[TASK] CdZnSe2 (P-4m2), +2% biaxial strain in the (001) plane, other dimensions held: computed smallest direct gap = 2.134 eV; vs experimental value: unstrained CdZnSe2 (alloy, F-43m): band gap = 2.1 eV (experimental value quoted from Adachi's 2009 compilation)
[HSE12+SOC] Al4 Ga1 Zn1 (P4/mmm), on the lattice of Mg4ZnGa: computed band gap = 0.00 eV